Calculated properties

According to r²SCAN+rVV10, vacancy-ordered double perovskite K2HfCl6 has a magnetic moment of 0.00 μB per atom.

At the r2SCAN level, SrTaAsS(10-10) surface (No. 186) shows a surface energy of 0.76 J/m².

At the VASP (PBEsol) level, GaSb, doped with 10^19.35 cm⁻³ Be, grown at 625 °C with anion share 1 and 10^−2 bar of hydrogen, annealed at 450 °C (remark: in holes, at the solubility limit) shows a log10 of the doping limit per cm³ of 20.50.

At the PBE level, CrB-type TaB(001) surface shows a work function of 3.63 eV. When TaB (Cmcm) is measured, the work function is 2.9 eV.

According to r2SCAN, PrCo2Ga7 (No. 139) has a density of 7.24 g/cm³, an energy above competing phases of 110 meV/atom and a states at Fermi level of 0.59 per eV per atom.

According to r2SCAN, YUO4 (No. 123) has a formation energy of -3.77 eV per atom.

According to r2SCAN, NaAgSc2O4 (P-3m1) has a density of 4.66 g/cm³, an energy above competing phases of 1 meV/atom and a cohesive energy of 5.73 eV/atom.

According to r²SCAN+rVV10, K3YI6 (R3) has a density of 3.50 g/cm³ and a cohesive energy of 3.21 eV/atom.

According to r²SCAN with broken-symmetry determinants, NV⁻ in strained 3C-SiC with ε = (−1, −1, −1)% has a zero-spin state above the triplet of 0.20 eV.

According to r2SCAN, LaCuBeAs2 (P3m1) has a formation energy of -0.78 eV per atom.

According to r2SCAN, NdFeSi (No. 129) has a density of 6.43 g/cm³, an energy above competing phases of 65 meV/atom and a states at Fermi level of 0.67 per eV per atom.

According to r2SCAN, Re5Al4Si6 (No. 79) has a density of 10.03 g/cm³, an energy above competing phases of 44 meV/atom, a cohesive energy of 5.74 eV/atom and a states at Fermi level of 0.15 per eV per atom.

According to VASP (PBEsol with hybrid band edges), GaAs with Zn impurities at 10^20.15 cm⁻³, grown at 700 °C under conditions corresponding to 1 on a scale from anion-poor (0) to anion-rich (1) has a log10 of the holes per cm³ of 19.93, a log10 of the compensating charge per cm³ of 19.73 and a supersaturation of 0.145 eV.

According to PBEsol, a 1.4-µm-thick Al4AsSb3 layer doped at 1 × 10¹⁵ cm⁻³ has an energy above the binaries of 23.0 meV per atom.

According to our DFT code (r²SCAN), BP with Be impurities at 10^19 cm⁻³, grown at 1100 °C under conditions corresponding to 0.5 on a scale from anion-poor (0) to anion-rich (1) (remark: in holes, at the solubility limit) has a log10 of the doping limit per cm³ of 19.13.

According to our DFT code (r²SCAN), WS2 with Nb impurities at 10^18 cm⁻³, grown at 675 °C under conditions corresponding to 0.1 on a scale from anion-poor (0) to anion-rich (1) has a log10 of the holes per cm³ of 17.55 and a supersaturation of -0.749 eV.

According to learned potential, on a structure that it relaxed and DFT didn't, LaCuBiSb(001) surface (No. 129) has an adsorption energy of H by a learned potential, on a structure that it relaxed and DFT didn't of -0.17 eV, an adsorption energy of CH3 by a learned potential, on a structure that it relaxed and DFT didn't of 0.49 eV and an adsorption energy of H less that of CH3 by a learned potential, on a structure that it relaxed and DFT didn't of -0.67 eV.

According to r2SCAN, NdNiSb (P63mc) (remark: 4f levels left out) has a calculated band gap of 0.00 eV.

According to r²SCAN+D4, Li7O2I3 (No. 139) has a formation energy of -1.64 eV per atom.

According to r2SCAN, K6Gd4O9 (P2/m) (species: O2) has an energy given off on taking up O2 of 2.44 eV per molecule and a mass that the first step takes up as O2 of 1.6 %.

According to PBEsol, HfIr3B4 (No. 176) has a volume of 10.8 Å³ per atom. Measurements on HfIr3B4 (P63/m) find a volume of 10.75 Å³/atom (diffraction).

At the VASP (PBEsol with hybrid band edges) level, 10% SnSe-alloyed SnS:Na (N_Na = 10^18.5 cm⁻³, T_growth = 300 °C, anion share = 0.85) (remark: in holes, at the solubility limit) shows a log10 of the doping limit per cm³ of 19.60.

At the r2SCAN level, NaScGe2O6 pyroxene shows a volume of 12.4 Å³ per atom. When it is measured, the volume is 12.38 Å³/atom (293 K, diffraction).

At the band alignment in G0W0 (on r²SCAN's bands) level, AcOI(001) surface (No. 129) shows an ionisation energy by G0W0 of 8.03 eV.

At the r2SCAN level, Zr3Co2RuSb3 (No. 119) shows a formation energy of -0.71 eV per atom.

At the r2SCAN level, the (001) surface of PdPtAg (Imm2) shows a surface energy of 1.37 J/m².

At the DFT code (PBE) level, the Σ5(310) symmetric tilt grain boundary of Co doped with Hf shows a segregation energy of -1.51 eV per solute, a segregation energy of the least bound solute of -1.51 eV and a boundary expansion of 1.03 Å.

At the r2SCAN level, Ac2SbTe (No. 123) shows a formation energy of -1.68 eV per atom.

At the HSE06 level, Ba3CaTb8Pd4O20 (No. 79) (remark: 4f moments left out) shows a magnetic moment of 0.00 μB per atom.

At the r²SCAN+rVV10 level, AgNbSe3 (No. 63) (anion: Se) shows an energy of hydrolysis to H2Se of -0.11 eV per H₂O.

At the DFT code (PBEsol) level, HfO2: monoclinic HfO2 with 3 C, 1 F and 1 H added, and 3 O removed, in charge state +2, structure 97d74b shows an energy from the start of -4.86 eV.

According to our DFT code (PBEsol), Si: silicon with 2 B added and 3 Si removed, structure 276f26 has an energy from the start of 0.04 eV.